Task: estimate the PET-OMat-S (machine-learned potential) result for Zn3In2 (space group R-3m, No. 166).
Answer: elastic constant C44 12.42 GPa, Poisson's ratio (Hill average) 0.356, longitudinal speed of sound in a polycrystal 2.970 km/s, transverse speed of sound in a polycrystal 1.405 km/s and elastic Debye temperature 169.4 K

Q: What does PET-OMat-S (machine-learned potential) give for ordered BaZr0.5Ti0.5O3 (space group Fm-3m, No. 225) (-1% biaxial strain in the (001) plane)?
A: The lowest optical phonon at the zone centre (negative if imaginary) is -64.91 cm⁻¹.

Task: estimate the PBE+U result for PrBi2O4I (space group P4/mmm, No. 123).
Answer: net magnetic moment 0.25 μB/atom

Q: What does GGA-PBEsol give for zirconium oxide (space group Pca21, No. 29) (-2.4% uniaxial strain along [100])?
A: The energy relative to the unstrained cell is 6.312 meV/atom and the uniaxial stress, positive in tension is -7.584 GPa.

Q: What does WC give for cubic cesium tin tribromide (+1% uniaxial strain along [110])?
A: The hole mass (harmonic mean over directions) is 0.062 m_e.

Q: What does PET-OMAD-S (machine-learned potential) give for CsInS2 (space group I-42d, No. 122)?
A: The lowest optical phonon at the zone centre (negative if imaginary) is 42.22 cm⁻¹.

Task: estimate the GGA-PBE result for nickeline (nickel monoarsenide) (+2% biaxial strain in the (10-10) plane, other dimensions held).
Answer: density of states within about 0.2 eV of the Fermi level 0.593 states/eV per atom, mean Fermi velocity 5.281 10⁵ m/s, energy relative to the unstrained cell 9.690 meV/atom and mean in-plane stress, positive in tension 5.174 GPa

Q: What does PBE0 give for silver chromium disulfide (space group R3m, No. 160)?
A: The computed band gap is 2.55 eV.

Task: estimate the optB88-vdW result for barium zirconium trisulfide (space group P3m1, No. 156).
Answer: elastic constant C13 45.99 GPa, elastic constant C33 73.84 GPa and elastic constant C44 36.53 GPa

Task: estimate the GGA-PBEsol result for a two-dimensional structure of HfZrVSe6 (+0.5% biaxial strain in its plane).
Answer: density of states within about 0.2 eV of the Fermi level 0.644 states/eV per atom, spin polarisation near the Fermi level 34.75 % and largest spin moment on one atom 1.693 μB

Q: What does GGA-PBEsol give for ilmenite-type zinc tin trioxide (+0.5% biaxial strain in the (0001) plane)?
A: The lowest optical phonon at the zone centre (negative if imaginary) is 113.5 cm⁻¹.

Q: What does AM05 give for YSc4GaN6 (space group Cm, No. 8) (remark: doubtful: it includes the strain energy of another functional's geometry)?
A: The formation energy is -1.80 eV/atom.

Q: What does GGA-PBE give for CrB-type strontium monosilicide (+2.4% biaxial strain in the (100) plane)?
A: The lattice constant a is 4.742 Å, the lattice constant b is 11.66 Å, the lattice constant c is 4.144 Å, the density is 3.353 g/cm³, the mean distance to the nearest neighbour is 2.902 Å and the shortest distance from Sr to its first shell of neighbours is 3.270 Å.
Experiment gives SrSi (Cmcm) a = 4.826, b = 11.337, c = 4.052 Å (on the paper's own axes). Experiment gives unstrained SrSi (CrB type (CaSi isotype), Cmcm) a density of 3.47 g/cm³ (single crystal, X-ray density).

Task: estimate the PET-OMAD-S (machine-learned potential) result for InAlS3 (space group P63/mmc).
Answer: lowest optical phonon at the zone centre (negative if imaginary) -36.59 cm⁻¹

Q: What does r²SCAN+D3(BJ) give for HfPtS4 (space group P2/m, No. 10) (+3% biaxial strain in the (100) plane)?
A: The longest distance from S to its first shell of neighbours is 2.562 Å and the strain normal to the (100) plane is -2.634 %.

Q: What does PBE+D3(BJ) give for VPtSSe3 (space group P3m1, No. 156) (-1.6% biaxial strain in the (0001) plane)?
A: The lattice constant a is 3.500 Å, the lattice constant c is 10.77 Å, the density is 7.485 g/cm³, the mean distance to the nearest neighbour is 2.463 Å, the shortest distance from Pt to its first shell of neighbours is 2.388 Å and the longest distance from Pt to its first shell of neighbours is 2.475 Å.